In experiments on Ca1 O1 (rocksalt, Fm-3m), the band gap is 6.9 eV. We ran HSE06 on Ca1 O1 (Fm$\bar{3}$m) and found that its calculated E$_{gap}$ is 5.31 eV.
In the lab, Ca1 F2 (Fm-3m) shows a band gap of 11.8 eV. We ran dielectric-dependent hybrid r2SCAN on Ca1 F2 (Fm$\bar{3}$m) and found that its calculated E$_{gap}$ is 12.80 eV.
Measurements on Be1 O1 (wurtzite, P63mc) find a band gap of 10.59 eV. When Be1 O1 (P6$_3$mc) is calculated with r2SCAN+rVV10, the calculated E$_{gap}$ is 8.52 eV.